Volume: calculated and measured

TiSe (Pnma). Calculations give 17.61 Å³/atom with DFT (PBE), 16.49 Å³/atom with DFT-LDA, 16.85 Å³/atom with DFT (PBEsol), 17.55 Å³/atom with r2SCAN meta-GGA and 17.19 Å³/atom with HSE06 hybrid DFT. Measurements give 17.56 Å³/atom (diffraction).

SrSmCuS3 (Pnma). Calculations give 22.55 Å³/atom with r2SCAN meta-GGA. In the lab it is 22.40 Å³/atom (298 K, diffraction).

berlinite (AlPO4). Calculations give 12.55 Å³/atom with r2SCAN+rVV10, 13.78 Å³/atom with SevenNet-l3i5 (machine-learned potential), 12.88 Å³/atom with rSCAN, 12.59 Å³/atom with PBE+D3(BJ) and 13.2 Å³/atom with DFT (PBEsol). Experiment gives 12.88 Å³/atom (298 K, diffraction).

C6H4N2S2 (P21/c). Calculations give 11.86 Å³/atom with r2SCAN+rVV10. In the lab it is 12.59 Å³/atom (293 K, diffraction).

ZrGeTe (P4/nmm). Calculations give 21.05 Å³/atom with DFT (PBEsol), 22.05 Å³/atom with DFT (PBE), 21.47 Å³/atom with HSE06 hybrid DFT, 20.6 Å³/atom with DFT-LDA and 23.87 Å³/atom with r2SCAN meta-GGA. Measurements give 21.42 Å³/atom (diffraction).

Cs4Au7Sn2 (R-3m). Calculations give 31.57 Å³/atom with r2SCAN meta-GGA, 32.91 Å³/atom with DFT (PBE), 33.06 Å³/atom with PET-OMat-S (machine-learned potential) and 30.59 Å³/atom with DFT (PBEsol). In the lab it is 30.41 Å³/atom (diffraction).

Ba3B10O17Br2 (C2/c). Calculations give 13.39 Å³/atom with r2SCAN meta-GGA. Measurements give 13.26 Å³/atom (293 K, diffraction).

Sr2Sb (I4/mmm). Calculations give 37.8 Å³/atom with MACE-MPA-0 (machine-learned potential), 37.18 Å³/atom with PET-MAD-S 1.6 (machine-learned potential), 37.76 Å³/atom with r2SCAN meta-GGA, 36.08 Å³/atom with DFT (PBEsol) and 34.38 Å³/atom with DFT-LDA. Experiment gives 36.29 Å³/atom (diffraction).

C3H9Cl3GaOP (Cc). Calculations give 13.31 Å³/atom with r2SCAN+rVV10. In the lab it is 13.82 Å³/atom (diffraction).

C6H8N3O5Re (P-1). Calculations give 8.907 Å³/atom with DFT-LDA, 10.13 Å³/atom with rVV10, 9.824 Å³/atom with r2SCAN+rVV10, 10.25 Å³/atom with HSE06+D3(BJ) and 9.98 Å³/atom with r2SCAN+D3(BJ). In the lab it is 10.56 Å³/atom (292 K, diffraction).

Cu3V4S8 (Cm). Calculations give 16.84 Å³/atom with r2SCAN meta-GGA. Experiment gives 16.02 Å³/atom (diffraction).

K5H3S5O14 (C2/m). Calculations give 15.83 Å³/atom with r2SCAN meta-GGA. In the lab it is 15.94 Å³/atom (diffraction).